DFT results

crystal & space group & system & theory & result & expt. \\
\hline
Co₃NiSi₈ & Pm-3m, #221 & uniaxial strain ∥ [110]: +1% & r2SCAN & density of states within about 0.4 eV of the Fermi level 0.278 states/eV per atom; energy relative to the unstrained cell 0.618 meV/atom; uniaxial stress, positive in tension 1.889 GPa & - \\
MnTe₂ (manganese ditelluride) & Pa-3, #205 & - & LAK & largest spin moment on one atom 4.471 μB & ordered moment 4.28 μB (for Mn, at 4 K) \\